Compound, Symmetry, Method, Incompressibility [GPa], experiment
KPtGe2, Cmcm, r²SCAN, 44, -
PdSm2O4, "I4/mmm, no. 139", r²SCAN, 155, -
Zn7Ag2, "Cmcm, no. 63", r²SCAN, 101, -
Sn2LaCa, "Amm2, no. 38", r²SCAN, 51, -
gamma-tantalum oxide nitride, -, r²SCAN, 240, -
Ba2Sb2O7, "Cmcm, no. 63", r²SCAN, 110, -
ferrous aluminate, "I41/amd, no. 141", r²SCAN, 208, "FeAl2O4 (Fd-3m): bulk modulus = 210.3 GPa (single crystal, MHz ultrasonics)"
BiTbCl6, "C2, no. 5", r2SCAN+rVV10, 12, -
Pd8Fe3, "I4/mmm, no. 139", r²SCAN, 180, -
N6S5, C2/c, r²SCAN, 8, -
BiSc2S, "Pnma, no. 62", r²SCAN, 77, -
SnZnCuAgTe4, "I-4, no. 82", r2SCAN+rVV10, 51, -
TiHf2O6, "Pbcn, no. 60", r2SCAN+rVV10, 135, -
lithium aluminum diselenide, "Pna21, no. 33", r²SCAN, 40, -
K3SbTe3, "P213, no. 198", r2SCAN+rVV10, 13, -
FeB-type zirconium monogermanide, -, r²SCAN, 132, -